LDA gives NiFe in P4/nmm (started as Cmme) a magnetization M of 1.51 Bohr magnetons per atom. Measurements on Fe0.5Ni0.5 (alloy, Fm-3m) find a saturation moment per atom of 1.65 μB (magnetisation).
MACE-MPA-0 (machine-learned potential) predicts that Na3SbSeS3 in R3m (-2.25% biaxial strain in the (0001) plane, other dimensions held) has an energy relative to the unstrained structure of 3.678 meV per atom and an average in-plane normal stress (+ tensile, − compressive) of -1.107 GPa.
PET-OMAD-S (machine-learned potential) predicts that PdNiSi2 in P2_1/m (-0.5% biaxial strain in the (001) plane) has an energy relative to the unstrained structure of 0.473 meV per atom and an average in-plane normal stress (+ tensile, − compressive) of -1.138 GPa.
GGA-PBEsol predicts that HfZr2N3 in Cmcm (-2% biaxial strain in the (001) plane) has a cell length a of 4.443 Å, a b of 13.33 Å, a c of 4.573 Å, a density of 9.884 g/cm3, an avg. NN distance rNN of 2.205 Å and a shortest bond length from N to its first coordination sphere of 2.184 Å.
GGA-PBEsol gives BaMnSO2 in P4/mmm (remark: doubtful: the average over energy may be far from the value at the Fermi level itself, and can even change the other way) a density of electronic states g(E) within roughly 0.4 eV on either side of the Fermi level of 0.373 states/eV per atom.
HSE predicts that ScInAl2N4 in I-4 (-2.4% uniaxial strain along [001]) has a theoretical direct band gap of 4.060 eV.
GGA-PBE predicts that antifluorite Mg2Pb (remark: doubtful: the k-mesh, or the interpolation on it, may be too coarse) has a density of electronic states g(E) within roughly 0.2 eV on either side of the Fermi level of 0.112 states/eV per atom.
GGA-PBE gives BaSrTi2O6 in P4mm (+1.2% uniaxial strain along [100]) an energy relative to the unstrained structure of 1.144 meV per atom and a uniaxial stress (tension positive) of 2.390 GPa.
HSE predicts that a 2D sheet of Sc2BiSbSe4Te2 (+2% biaxial strain in its plane) has a theoretical E_gap of 1.65 eV.
GGA-PBE predicts that Ba3NBi in P63/mmc has a V/N of 35.5 Å3/atom.
r²SCAN predicts that MoO3 in Pna2_1 (+1.5% shear strain between [001] and [010]) has a theoretical direct band gap of 1.909 eV. In experiments on MoO3 (orthorhombic alpha-MoO3, Pnma), the smallest direct gap is 3.2 eV (nanostructure, diffuse reflectance spectroscopy).
PET-MAD-S 1.6 (machine-learned potential) predicts that SrIrCd4 in Pmma has a lowest q = 0 optical phonon frequency ν_opt (minus sign if imaginary) of 31.48 1/cm.
GGA-PBE gives Ga2AlN3 in P3m1 a Debye temperature from elastic constants of 677.1 K.
LDA (VWN) gives Cd3ZnS4 in P3m1 a theoretical direct band gap of 1.126 eV.
vdW-DF-cx gives B2 LuHg a V/N of 22.2 Å3/atom. Measurements on LuHg (Pm-3m) find a volume of 23.46 Å³/atom (diffraction).
LDA predicts that In2Ga2P3As in Pmm2 has a theoretical direct band gap of 0.487 eV.